Computed values

Formula & Symmetry & Case & experiment & Method & Remark & Result \\
\hline
InGaPSb & Pmm2 & -1% biaxial strain in the (001) plane & - & CHGNet 0.3.0 (machine-learned potential) & doubtful: it relaxed to a cell whose proportions differ from the given one's by over 8% & lowest optical phonon at the zone centre (negative if imaginary) 40.46 cm⁻¹ \\
Ga3B2N5 & I-4m2 & - & - & LDA & - & hole mass (harmonic mean over directions) 0.517 m_e \\
Ge2Si & P3m1 & +0.75% uniaxial strain along [11-20] & - & PBEsol & - & energy relative to the unstrained cell 0.511 meV/atom; uniaxial stress, positive in tension 1.011 GPa \\
ordered ZrSe1.5Te0.5 & - & isolated sheet & - & PBE & - & hole mass (harmonic mean over directions) 0.263 m_e \\
LiBO2 & I-42d & -1% uniaxial strain along [001] & unstrained LiBO2 (P21/c): volume 9.26 Å³/atom (diffraction) & PET-OMAD-S (machine-learned potential) & - & volume 7.1 Å³/atom \\
SrPbZrTiO6 & Pmm2 & +3% uniaxial strain along [001], other dimensions held & - & HSE06 & - & calculated smallest direct gap 4.338 eV \\
Ga2AlAs3 & Imm2 & +2% uniaxial strain along [010] & - & GFN1-xTB (tight binding) & - & lowest optical phonon at the zone centre (negative if imaginary) 61.75 cm⁻¹ \\
ZnGe2HfO5 & P3m1 & - & - & r²SCAN+rVV10 & - & shear modulus (Hill average) 18.02 GPa; Young's modulus (Hill average) 48.78 GPa; elastic constant C11 206.3 GPa; elastic constant C12 115.8 GPa; elastic constant C13 16.89 GPa \\
ZrGe3O8 & C222 & +1% biaxial strain in the (001) plane & - & GLLB-SC & - & mean electron effective mass 0.41 m_e \\
WFe & Cmmm & -3.6% biaxial strain in the (001) plane, other dimensions held & - & r2SCAN & - & density of states within about 0.4 eV of the Fermi level 0.610 states/eV per atom; largest spin moment on one atom 2.258 μB \\
GaAl2 & P-3m1 & +4.5% shear strain between [1-100] and [0001] & - & MS2 & - & calculated band gap 0.00 eV \\
ordered W0.25Mo0.75O3 & - & isolated sheet & - & PBE & doubtful: it includes the strain energy of another functional's geometry & formation energy -1.93 eV/atom \\
Ca2FeTaO6 & P4/mmm & - & - & PET-OMat-S (machine-learned potential) & - & lowest optical phonon at the zone centre (negative if imaginary) -81.75 cm⁻¹ \\
gallium(III) arsenide (GaAs) & P63/mmc & - & GaAs (F-43m): formation enthalpy -87.7 kJ/mol (298 K, tin solution calorimetry) & MACE-MPA-0 (machine-learned potential) & - & formation energy -0.03 eV/atom \\
SrSbSe3 & R-3 & - & - & PBE+D3 & - & formation energy -0.79 eV/atom \\
W2MoReS8 & Pmm2 & on the lattice of W2MoReSe8 & - & r²SCAN+rVV10 & - & mean distance to the nearest neighbour 2.419 Å; mean distance from the S site to its 3 nearest neighbours 2.429 Å \\